Computed values

Crystal & Space group & Case & Method & Remark & Result & measured \\
\hline
Na2HSI & P-1 & Se substituting for S, 1 in 6 & HSE06 hybrid DFT & - & calculated widest gap near the Fermi level 4.356 eV; calculated gap between filled and empty levels 4.356 eV & - \\
rubidium chloride (RbCl) & R3m & point defect Br_Cl (site 2 of 2), 1 out of 14 & r2SCAN+D4 & - & calculated widest gap near the Fermi level 5.275 eV; calculated gap between filled and empty levels 5.275 eV & undoped RbCl (rocksalt, Fm-3m): band gap 8.2 eV (80 K, direct, Γ15(3/2)-Γ1 interband threshold, optical absorption) \\
GaAl4P4As & I-4 & - & HSE06 hybrid DFT & - & calculated widest gap near the Fermi level 2.238 eV; calculated gap between filled and empty levels 2.238 eV & - \\
zinc aluminate spinel & - & point defect Zr_Zn, 1 out of 8 & DFT (PBEsol) & doubtful: the moment doesn't fit the electron count, so bands are partly filled on this k-mesh & calculated widest gap near the Fermi level 3.893 eV; calculated gap between filled and empty levels 0.000 eV & - \\
Ga2Al9InP6Sb6 & Pm & widely separated impurity pair & HSE06 hybrid DFT & - & calculated widest gap near the Fermi level 1.111 eV; calculated gap between filled and empty levels 1.111 eV; interaction energy of the pair (negative for attraction) 0.012 eV & - \\
AgNCO & P2_1/m & point defect Se_C, 1 out of 8 & HSE06 hybrid DFT & - & calculated widest gap near the Fermi level 2.127 eV; calculated gap between filled and empty levels 2.117 eV & - \\
MgHgSn2P4 & I-4 & As substituting for P, 1 in 16 & r2SCAN meta-GGA & - & calculated widest gap near the Fermi level 0.893 eV; calculated gap between filled and empty levels 0.893 eV & - \\
Rb2AcLaSe4 & P2/m & point defect Y_La, 1 out of 4 & DSH & - & calculated widest gap near the Fermi level 3.927 eV; calculated gap between filled and empty levels 3.927 eV & - \\
chalcopyrite CuInS2 & I-42d & Li substituting for Cu, 1 in 8 & HSE06 hybrid DFT & - & calculated widest gap near the Fermi level 1.357 eV; calculated gap between filled and empty levels 1.357 eV & undoped CuInS2 (chalcopyrite, I-42d): band gap 1.53 eV (300 K) \\
gamma-indium monoselenide & R3m & point defect Au_In (site 2 of 2), 1 out of 14 & HSE06 hybrid DFT & doubtful & calculated widest gap near the Fermi level 0.493 eV & undoped InSe (layered bulk crystal, polytype not specified, R3m): band gap 1.35 eV (optical transmission) \\
CsLiTlBi & R3m & point defect Sb_Bi, 1 out of 8 & GW (G0W0@PBEsol) & - & calculated widest gap near the Fermi level 0.698 eV; calculated gap between filled and empty levels 0.698 eV & - \\
Ba2MgUO6 & Fm-3m & - & DD-RSH-CAM & - & calculated widest gap near the Fermi level 5.742 eV; calculated gap between filled and empty levels 5.742 eV & - \\
In2Ga2P3As & Fmm2 & Al substituting for Ga, 1 in 8 & GW (G0W0@r2SCAN) & - & calculated widest gap near the Fermi level 1.596 eV; calculated gap between filled and empty levels 1.596 eV & - \\
zincblende beryllium sulfide & - & point defect Sb_Be, 1 out of 16 & DSH & - & calculated widest gap near the Fermi level 1.925 eV; calculated gap between filled and empty levels 0.000 eV & undoped BeS (F-43m): band gap 5.5 eV \\
Cd7HgS8 & P3m1 & point defect V_Cd× (site 4 of 7), 48-atom supercell & DFT (PBEsol) & doubtful: the moment doesn't fit the electron count, so bands are partly filled on this k-mesh & calculated widest gap near the Fermi level 0.524 eV; calculated gap between filled and empty levels 0.000 eV & - \\
half-Heusler LiAlSi & - & - & SCAN+rVV10 & - & calculated widest gap near the Fermi level 0.266 eV; calculated gap between filled and empty levels 0.266 eV & - \\
Sb2VO5 & P-1 & - & RS-DDH & doubtful & calculated widest gap near the Fermi level 3.086 eV & - \\
MgCd2Zn2O5 & Cm & Al substituting for Cd (site 1 of 2), 1 in 10 & HSE06 hybrid DFT & - & calculated widest gap near the Fermi level 1.867 eV; calculated gap between filled and empty levels 0.000 eV & - \\
fergusonite lanthanum niobate & - & vanadium at the Nb position, 1 out of 4 & r2SCAN meta-GGA & - & calculated widest gap near the Fermi level 3.660 eV; calculated gap between filled and empty levels 3.660 eV & undoped LaNbO4 (monoclinic fergusonite, C2/c): band gap 4.35 eV (powder, UV-vis diffuse reflectance) \\
NaH2S2O4 & C2 & - & DSH & - & calculated widest gap near the Fermi level 7.154 eV; calculated gap between filled and empty levels 7.154 eV & - \\
CuHg2AlSe4 & I-4 & point defect Ga_Hg (site 1 of 2), 1 out of 8 & HSE06 hybrid DFT & - & calculated widest gap near the Fermi level 0.827 eV; calculated gap between filled and empty levels 0.000 eV & - \\
ThP2S6 & P42/m & neutral O interstitial, 36-atom cell & PBEsol0 & - & calculated widest gap near the Fermi level 4.267 eV; calculated gap between filled and empty levels 4.267 eV & - \\
In2MnTeO8 & Cmmm & point defect Tl_In, 25% Tl doping & revM11 & - & calculated widest gap near the Fermi level 6.934 eV; calculated gap between filled and empty levels 6.934 eV; net spin moment of the cell 6 μB; largest spin moment on one atom 3.088 μB & - \\
Rb2MnI6 & Fm-3m & point defect V_I×, 36-atom supercell & HISS & - & calculated widest gap near the Fermi level 2.791 eV; net spin moment of the cell 15 μB; largest spin moment on one atom 4.446 μB & - \\